First-principles data

[DFT (PBE)] hafnium monosilicide(10-10) slab (space group P63/mmc, #194), thickness t = 13.0 Å (remark: doubtful): near-Fermi-level density of states (DOS, window half-width ≈ 0.2 eV) = 0.266 states/eV per atom
[DFT (PBE)] dihafnium sulfide(10-10) slab (space group P63/mmc, #194), thickness t = 8.8 Å: surface energy γ = 2.04 J m⁻²
[DFT-LDA] InGaAlAs3(11-20) slab (space group P3m1, #156), thickness t = 8.3 Å: ionization energy = 5.20 eV
[DFT (PBEsol)] neodymium copper oxide(100) slab (space group I4/mmm, #139), thickness t = 3.9 Å: E_vac − EF = 4.07 eV
[MACE-MPA-0 (machine-learned potential)] Mo2Ag2Cu (space group I4mm, #107), neutral Cu vacancy (VCu), 25-atom supercell, referenced to the pure elements: energy of formation = 1.27 eV
[PBE+D3(BJ)] ordered Bi2Se1.5Te1.5 (space group Pm, #6), neutral Se vacancy (VSe) (site 6 of 6), 40 atoms/cell: calculated max. energy gap near EF = 0.284 eV, calculated occupied-unoccupied gap = 0.284 eV
[DFT (PBE)] Be3Ni(100) slab (space group I4/mmm, #139), thickness t = 4.7 Å: E_vac − EF = 4.63 eV
[DFT (PBE)] ordered CdSe0.5Te0.5 (space group P3m1, #156), Bi on the Te site (BiTe), substituted fraction x = 1/9 (remark: doubtful: it includes the strain energy of another functional's geometry): substitutional energy = 1.84 eV
[DFT (PBE)] FeNiP (space group P-62m, #189), neutral Ni antisite on the P site (NiP) (next to 6 Fe and 3 Ni), 27 atoms/cell: mean outward NN displacement Δr around the defect = 0.077 Å, largest displacement magnitude among host-lattice atoms = 0.923 Å
[DFT (PBEsol)] GeSiN2O (space group Cm): cell length a = 5.637 Å, lattice constant b = 9.111 Å, c = 4.994 Å
[revPBE] WMoSi4 (space group C2/m), (100) surface, 15.7 Å film: near-Fermi-level density of states (DOS, window half-width ≈ 0.2 eV) = 0.292 states/eV per atom
[DFT (PBE)] ordered PbS0.75Te0.25(100) slab (space group C2/m, #12), thickness t = 14.2 Å: calculated band gap = 1.34 eV
[DFT (PBE)] ordered Ba0.5Sr0.25Ca0.25TiO3 (space group I4/mmm, #139) (remark: doubtful): direction-averaged hole mass mh (harmonic mean) = 1.162 m0
[MACE-MPA-0 (machine-learned potential)] BaAl5O9 (space group P63/mmc, #194), S on the O site (SO) (site 1 of 3), substituted fraction x = 1/18: substitutional energy = 2.70 eV
[PW91] ZnSiN2 (space group R3m) (remark: doubtful: it includes the strain energy of another functional's geometry): formation energy = -0.65 eV per atom
[DFT (PBEsol)] Al2B2P3N (space group Pm, #6): V/N = 13.5 A^3/atom
[PBE+D3(BJ)] NbMoWS6 (space group P1, #1): V/N = 17.5 A^3/atom
[revPBE+D3(BJ)] CuO (space group P42/mmc), Cl substituting for O, under +1% of biaxial strain in the (001) plane, 6.25% Cl: near-Fermi-level density of states (DOS, window half-width ≈ 0.4 eV) = 0.591 states/eV per atom
[DFT (PBEsol)] niobium monophosphide (space group I41md, #109): cell length a = 3.320 Å, c = 11.29 Å, ρ = 6.610 g/cm^3, avg. NN distance rNN = 2.519 Å, smallest interatomic separation = 2.519 Å; vs measured: a = 3.331, c = 11.365 Å, density 6.48 g/cm³ (β)
[DFT (PBEsol)] Pb2SSe (space group P4/nmm), (100) surface, 6.4 Å film: ionization energy = 4.51 eV
[DFT (PBEsol)] lutetium chromite (space group Pnma, #62) (remark: not the ground state): cell length a = 5.494 Å, lattice constant b = 7.426 Å, c = 5.123 Å, ρ = 8.738 g/cm^3, avg. NN distance rNN = 2.010 Å, smallest interatomic separation = 1.968 Å; vs measured: a = 5.502, b = 7.481, c = 5.179 Å (orthorhombic perovskite (GdFeO3 type), 295 K, Pnma setting, neutron powder diffraction, on the paper's own axes)
[DFT (PBE)] ordered Al0.5Ga0.5As(100) slab (space group P-4m2, #115), thickness t = 14.3 Å: surface energy γ = 0.64 J m⁻²
[AM05] TaSiC2 (space group P3m1), As substituting for C (site 1 of 6), 1 in 24: near-Fermi-level density of states (DOS, window half-width ≈ 0.4 eV) = 0.171 states/eV per atom
[RPBE] wurtzite GaN (space group P63mc), Zn substituting for Ga, 25% Zn (remark: doubtful): total magnetization of the cell = 0.269 μ_B, largest atomic spin magnetic moment = 0.203 μ_B
[DFT-LDA] NiAl2(100) slab (space group C2/m, #12), thickness t = 6.3 Å: near-Fermi-level density of states (DOS, window half-width ≈ 0.2 eV) = 0.416 states/eV per atom
[DFT (PBEsol)] RuPt (space group P4/mmm, #123), Pd on the Pt site (PdPt), biaxial ε∥ = -1.6% on (001), 6.25% Pd: near-Fermi-level density of states (DOS, window half-width ≈ 0.4 eV) = 1.299 states/eV per atom
[PET-OMat-S (machine-learned potential)] Zn2SeTe (space group P-4m2), neutral Te vacancy, 32-atom cell, from the pure elements: energy of formation = 2.69 eV
[DFT (PBE)] Fe2CoNi (space group I-4m2, #119): formation energy = -0.02 eV per atom
[DFT (PBE)] TaTiSi4(110) slab (space group F222, #22), thickness t = 6.2 Å: near-Fermi-level density of states (DOS, window half-width ≈ 0.2 eV) = 0.645 states/eV per atom
[HSE06 hybrid DFT] BN (space group P-6m2): calculated Eg^dir = 5.806 eV; vs measured: BN (hexagonal (layered), P63/mmc): smallest direct gap 6.42 eV (film, 300 K, photocurrent excitation spectroscopy)
[PET-OMat-S (machine-learned potential)] Sn2Pb2SSe2Te (space group Pmmm): shear modulus (VRH average) = 21.70 GPa, Hill Young's modulus EH = 56.29 GPa, highest Γ-point phonon frequency of the simulation cell = 179.1 cm^-1, Voigt-Reuss-Hill Poisson ratio ν_VRH = 0.297, vL (polycrystal) = 3.325 km s⁻¹, speed of sound (shear waves, polycrystal) = 1.786 km s⁻¹
[HSE06@PBE] ordered Cd0.75Zn0.25Se(11-20) slab (space group P3m1, #156), thickness t = 8.4 Å: calculated Eg^dir = 2.504 eV